According to HISS, the (11-20) surface of Sc2BiS in R-3m (3.8 Å film) has a theoretical band gap of 0.00 eV.
According to HSE06+D3, a two-dimensional structure of monoclinic AsSeCl in C2/m (2 layers) has a theoretical band gap of 1.73 eV.
According to AM05, tetragonal AgAlTe2 in I-42d has a theoretical band gap of 1.15 eV. Measurements on it find a band gap of 2.2 eV (chalcopyrite).
According to DFT-HSE06, the (100) surface of Au3In4Sn2 in I-4m2 (4.6 Å film) has a theoretical band gap of 0.00 eV.
At the HSE03 level, the (101) tetragonal CaCu4Zn4 surface in I4/m (3.8 Å film) shows a theoretical band gap of 0.00 eV.
According to DFT-HSE06, hexagonal Mg3PtGa3Ge2 in P-62m has a theoretical band gap of 0.00 eV.
According to DFT-PBEsol, the (0001) rhombohedral DyOF surface in R-3m (6.3 Å film) has a theoretical band gap of 0.00 eV.
According to HISS, the (001) monoclinic NbPt2Pd6 surface in C2/m (17.7 Å film) has a theoretical band gap of 0.00 eV.
At the DFT-r2SCAN level, the (110) cubic Li2NiIn surface in F-43m (8.7 Å film) shows a theoretical band gap of 0.00 eV.
According to DFT-HSE06, the (100) tetragonal Sr2TaO4 surface in I4/mmm (6.0 Å film) has a theoretical band gap of 0.00 eV.
According to DFT-HSE06, the (010) monoclinic ThZrTiO6 surface in Cm (5.8 Å film) has a theoretical band gap of 5.04 eV.
At the DFT-r2SCAN level, a (100) thin film of LaPdAuGe2 (about 9 Å thick (on the ordered crystal's own axes), with Cd for the outermost Au) shows a theoretical band gap of 0.00 eV.
At the DFT-r2SCAN level, tetragonal ZnGa2Te4 in I-42m shows a theoretical band gap of 0.89 eV. Measurements on ZnGa2Te4 (defect chalcopyrite, I-4) find a band gap of 1.35 eV (298 K, structure assignment uncertain).
At the DFT-HSE06 level, the (001) orthorhombic Sc5Rh6Ga surface in Immm (13.3 Å film) shows a theoretical band gap of 0.00 eV.
According to r²SCAN+D3(BJ)-ATM, a sheet of Nb2WMo2S10 in Cm (1 layer) has a theoretical band gap of 0.00 eV.
According to DFT-HSE06, Ba3SrPt3 in R-3 has a theoretical band gap of 0.00 eV.
At the DFT-r2SCAN level, Zr6Ni2Li3CuAl6 in P-6 shows a theoretical band gap of 0.00 eV.
According to HSEsol, monoclinic ordered In0.2Al0.8As0.6Sb0.4 in C2 has a theoretical band gap of 1.74 eV.
At the DFT-PBEsol level, the (100) surface of BaNb2O6 in Pbam (9.1 Å film) shows a theoretical band gap of 2.26 eV. Measurements on bulk BaNb2O6 (C2221) find a band gap of 3.84 eV (powder, diffuse reflectance).
At the mBEEF level, monoclinic ordered Sr2Zn0.5Cd0.5O3 in C2/m shows a theoretical band gap of 1.36 eV.
At the HSE03 level, the (0001) rhombohedral MgCoO3 surface in R-3 (9.0 Å film) shows a theoretical band gap of 2.08 eV.
According to HISS, orthorhombic AuInTe2 in Pccm has a theoretical band gap of 1.53 eV.
According to DFT-PBEsol, the (11-20) rhombohedral KCd2Zn2As3 surface in R-3m (6.3 Å film) has a theoretical band gap of 0.50 eV.
At the DFT-r2SCAN level, Fe3Co2PtNi6 in Pm shows a theoretical band gap of 0.00 eV.